Calculated properties

* Si6CGe5 (#156), pressurized to 2 GPa: PBE lattice parameter a 3.814 Å, c lattice constant 18.75 Å, density 3.822 g/cm^3, average distance from each atom to its closest neighbor 2.280 Å, shortest bond length from Si to its first coordination sphere 1.902 Å, largest Si–ligand distance in the first coordination shell 2.403 Å
* Fe3PtNi4 (#123): EAM (force field) G_VRH 55.96 GPa, Hill Young's modulus E_H 151.3 GPa, elastic stiffness coefficient c11 294.9 GPa, elastic stiffness coefficient c12 63.98 GPa, elastic stiffness coefficient c13 151.1 GPa, elastic stiffness coefficient c33 206.8 GPa
* rutile HfO2: GW (G₀W₀@PBEsol) calculated minimum direct band gap 5.605 eV [experimental value: HfO2 (monoclinic, P21/c): smallest direct gap = 5.61 eV (powder, 300 K, diffuse reflectance)]
* TaNbO5 (#6), pressurized to 12 GPa: HSE06@PBE calculated E_gap 4.63 eV
* GaAl2Sb3 (#44): r2SCAN calculated E_gap 1.05 eV
* Mg2PdAg (#123), +3.6% (110) biaxial strain: PBEsol volume per atom 17.3 A^3/atom
* Ga2SeS (#160): PBE+D3(BJ) volume per atom 23.1 A^3/atom
* Mn6PtNi5 (#10), -2.4% (010) biaxial strain: PBE calculated E_gap 0.00 eV
* CaPbS2 (#123): revPBE calculated minimum direct band gap 0.902 eV
* SrCaFe2O6 (P4/mmm): PBE (remark: doubtful) electronic density of states near the Fermi level (within about 0.2 eV) 0.218 states/eV per atom, spin polarization near E_F -30.66 %
* TiTa (Cmmm), -0.5% biaxial strain in the (010) plane: r2SCAN volume per atom 17.5 A^3/atom
* NaNbO3 (Pm-3m): MACE-MPA-0 (machine-learned potential) volume per atom 12.9 A^3/atom [experimental value: volume = 12.24 Å³/atom (diffraction)]
* Ga5Al3S8 (#156): PBE+D3(BJ) directionally averaged hole effective mass (harmonic mean) 0.573 m₀
* rock-salt PbSe, under uniaxial strain of -3% in the [111] direction, other dimensions fixed: GW (G₀W₀@PBE) calculated E_gap 0.28 eV [experimental value: unstrained PbSe (Fm-3m): band gap = 0.26 eV (295 K, optical absorption edge)]
* VCl2 (C2/m), +4.5% shear strain between [010] and [001]: PET-OMat-S+D3(BJ) (machine-learned potential) (remark: doubtful: it relaxed to a cell whose proportions differ from the given one's by over 8%) total energy per atom referenced to zero strain 0.959 meV/atom, tangential stress 0.350 GPa
* TaAs (#109), +3% (110) biaxial strain: r2SCAN volume per atom 18.2 A^3/atom